According to r2SCAN, PbCdOCl2 (space group P21/c) has a volume of 23 Å³/atom. At the r2SCAN level, Cs4N9Br (space group Im-3) shows a net moment of 0.0 μB/atom. At the PBEsol level, Ti2NdLiO6 (space group Pmc2_1) shows an energy of formation of -3.1 eV/atom. At the r2SCAN level, Sn3InRb2O8 (space group R-3m) shows a phonon-limited resistivity at 300 K along the best direction in r2SCAN of 34.19 μΩ cm, a ratio of the highest to the lowest resistivity by direction in r2SCAN of 18.20, a phonon-limited resistivity at 77 K by Ziman's formula in r2SCAN of 2.28 μΩ cm, a rise of the phonon-limited resistivity with temperature at 300 K in r2SCAN of 0.467 % per K, a Drude lifetime of the electrons at 300 K in r2SCAN of 16.8 fs and a plasma energy in r2SCAN of 2.42 eV. According to r2SCAN, TaOF3 (space group Imm2) has an electronic permittivity of 3.19. At the HSE06 level, ScNaK2O3 (space group Cmme) shows a calculated least direct gap of 4.41 eV. According to r2SCAN+rVV10, Sc2Cl3 (space group C2/m) has a calculated band gap of 0.7 eV. At the r2SCAN+D4 level, HgF2 (space group P63mc) shows a net moment of 0.0 μB/atom. At the r2SCAN+rVV10 level, wurtzite MgS (space group P63mc) shows a calculated band gap of 4.1 eV. At the r2SCAN level, KPtAg (space group P4/mmm) shows an energy of formation of 0.6 eV/atom. At the HSE06 level, ZnLi4P2 (space group R3m) shows an energy of formation of -0.7 eV/atom. According to PBEsol, L21 InCu2Sc has a logarithmic mean energy of the phonons that couple of 13.5 meV and a product of λ and the phonons' mean square energy of 83 meV². According to r2SCAN, Reuss's bound at 300 K, TaLaO4 (space group C2/c) has a Reuss bulk modulus at 300 K by r2SCAN of 124 GPa. At the DD-r2SCANH with spin-orbit coupling level, alpha-GaAgO2 shows a calculated band gap of 2.5 eV. Experiment gives it a band gap of 2.5 eV (3-layer polytype, powder, diffuse reflectance). At the r2SCAN+rVV10, for the best-conducting or the mean polarisation level, Sn2PtCs2 (space group Cmmm) shows an energy of the lowest plasmon for the best-conducting or the mean polarisation of 1.91 eV. At the r2SCAN+rVV10 level, Cs3Sn2Sb2Br (space group I4cm) shows a net moment of 0.0 μB/atom. At the HSE06 level, AuNaBr2 (space group Pmmn) shows an energy of formation of -0.9 eV/atom. According to r2SCAN, PbRhPa (space group F-43m) has an energy of formation of -0.5 eV/atom. At the r2SCAN, from the optical spectrum level, Bi3La3Te2 (space group I4/mmm) (wavelength: 633, thickness: 10) shows a plasma energy of the free electrons of 4.25 eV. At the r2SCAN level, Ba2HfTiO6 (space group Amm2) (remark: without LO-TO splitting) shows a top optical phonon of 715 cm-1. At the r2SCAN+rVV10 level, GaIn2Pt2Pd (space group Cmmm) shows a net moment of 0.0 μB/atom. At the r2SCAN level, Rh4CeB4 (space group P4_2/nmc) shows a volume of 12 Å³/atom. At the HSE06+D3 level, InBiSe3 (space group R3m) shows a calculated least direct gap of 1.65 eV, a density of 6.63 g/cm³ and an energy above competing phases of 41 meV/atom. At the HSE06 level, BiSrO2Cl (space group Cmcm) shows a calculated least direct gap of 4.59 eV. In experiments on BiSrO2Cl (Cmcm), the band gap is 3.5 eV (powder).